In experiments on Li2O (antifluorite, Fm-3m), the highest zone-centre phonon is 520 cm⁻¹ (powder, Raman spectroscopy). Calculations on Li$_2$O (Pn$\bar{3}$m, #224) with PBE+U (remark: without LO-TO splitting) yield a highest phonon wavenumber at q = 0 (without LO–TO splitting) of 719 cm⁻¹.
With DFT (PBE), we obtain for Sc$_5$In$_2$N$_7$ (I4/mmm, #139) (remark: doubtful: the gap is so narrow that the bands may be inverted) a direction-averaged hole mass m$_h$ (harmonic mean) of 0.376 m_e.